compound & space group & case & method & average volume per atom [Å³ per atom] & measured \\
\hline
KFeO$_6$I & P312 & at 5 GPa & SCAN+rVV10 & 13.2 & - \\
GeBr4 & I-42m & at 3 GPa & r2SCAN+D3(BJ) & 28.1 & GeBr4 (P21/c) at ambient pressure: volume = 34.68 Å³/atom (93 K, diffraction) \\